Calculated properties

Q: What does r2SCANh give for SrScAgSe3 (space group Cmcm)?
A: The theoretical band gap is 1.82 eV.

Task: estimate the optB88-vdW result for a Ti5Ru4Rh(110) slab (space group P4/mmm) (6.5 Å thick layer).
Answer: theoretical band gap 0.00 eV

Task: estimate the HISS result for the (010) surface of KTlCdSnTe4 (space group I222) (8.4 Å film).
Answer: theoretical band gap 2.40 eV

Q: What does HSE06 hybrid DFT give for a CrPd2Au6(010) slab (space group C2/m) (7.9 Å thick layer) (remark: not the ground state)?
A: The theoretical band gap is 0.00 eV.

Q: What does HSE06 hybrid DFT give for Pt8Sb (space group C2/m)?
A: The theoretical band gap is 0.00 eV.

Task: estimate the WC result for Cr2C (space group I4/mcm).
Answer: theoretical band gap 0.00 eV

Task: estimate the HISS result for Ti2NbMo3 (space group Amm2).
Answer: theoretical band gap 0.00 eV

Q: What does HSE06 hybrid DFT give for a SrCu4Ga4(101) slab (space group I4/m) (7.9 Å thick layer)?
A: The theoretical band gap is 0.00 eV.

Task: estimate the HISS+SOC result for a Hf2N(001) slab (space group Pnnm) (8.0 Å thick layer).
Answer: theoretical band gap 0.00 eV

Q: What does HSE06 hybrid DFT give for an InAl4As3Sb2(010) slab (space group Cm) (6.3 Å thick layer)?
A: The theoretical band gap is 0.81 eV.

Q: What does TM give for a NbIr(100) slab (space group Pmma) (13.7 Å thick layer)?
A: The theoretical band gap is 0.00 eV.
In the lab, bulk NbIr (phase not stated) shows a band gap of 0 eV (a metal, no gap).

Q: What does LMBJ give for ZrCl2 (space group Fmm2)?
A: The theoretical band gap is 1.05 eV.

Task: estimate the HSE06 hybrid DFT result for the (010) surface of GaO (space group Immm) (9.9 Å film).
Answer: theoretical band gap 3.15 eV

Task: estimate the DFT (PBEsol) result for an Ir3Ni(100) slab (space group I4/mmm) (7.5 Å thick layer).
Answer: theoretical band gap 0.00 eV

Task: estimate the HSE06 hybrid DFT result for a NaBi3O4Br2(110) slab (space group Amm2) (5.9 Å thick layer).
Answer: theoretical band gap 3.20 eV

Q: What does HISS give for a Ni3Sb2As2(010) slab (space group P21/c) (15.9 Å thick layer)?
A: The theoretical band gap is 0.00 eV.

Task: estimate the r2SCAN meta-GGA result for a NaLiZnTe2(11-20) slab (space group P3m1) (11.0 Å thick layer).
Answer: theoretical band gap 2.14 eV

Task: estimate the MS-B86bl result for a (001)-oriented film of WAl (approx. thickness 11 Å, Ni instead of the outermost Al).
Answer: theoretical band gap 0.00 eV

Q: What does HSE06 hybrid DFT give for the (110) surface of Fr3Bi (space group Fm-3m) (13.3 Å film) (remark: doubtful: the gap is so narrow that the bands may be crossed or inverted)?
A: The theoretical band gap is 0.09 eV.

Task: estimate the HSE06 hybrid DFT result for Ge5Sb3 (space group Pm-3m).
Answer: theoretical band gap 0.00 eV

Q: What does HSE06 hybrid DFT give for a TaMnRuGa(110) slab (space group F-43m) (4.3 Å thick layer)?
A: The theoretical band gap is 0.00 eV.

Q: What does HSE03 give for a freestanding sheet of SiAsS (space group P-1) (1 monolayer)?
A: The theoretical band gap is 2.30 eV.

Task: estimate the r2SCAN meta-GGA result for a HfRuCoAl(110) slab (space group F-43m) (8.6 Å thick layer).
Answer: theoretical band gap 0.00 eV

Task: estimate the vdW-DF2 result for the (100) surface of InAl2NP2 (space group Imm2) (9.4 Å film).
Answer: theoretical band gap 1.47 eV

Task: estimate the HSE06 hybrid DFT result for a (010) film of Ti2Nb2In (about 11 Å thick (on the ordered crystal's own axes)).
Answer: theoretical band gap 0.00 eV

Task: estimate the r2SCANh result for ordered Na0.25Li0.75O (space group Cm).
Answer: theoretical band gap 3.75 eV

Q: What does rev-vdW-DF2 give for W2Mo2S2Te5Se (space group Cm)?
A: The theoretical band gap is 0.76 eV.

Task: estimate the DFT-LDA result for TiMo6 (space group Fmmm).
Answer: theoretical band gap 0.00 eV

Q: What does HISS give for MgTe (space group Fm-3m)?
A: The theoretical band gap is 1.39 eV.
When MgTe (F-43m) is measured, the band gap is 3.6 eV.

Q: What does HSE06 hybrid DFT give for a (001)-oriented film of Y5Ir2 (approx. thickness 7 Å, Co instead of the outermost Ir)?
A: The theoretical band gap is 0.00 eV.

Task: estimate the DFT-LDA result for BaCaZn (space group P4/mmm).
Answer: theoretical band gap 0.00 eV

Task: estimate the HISS result for a Cs2RuCl6(110) slab (space group Fm-3m) (14.3 Å thick layer).
Answer: theoretical band gap 2.56 eV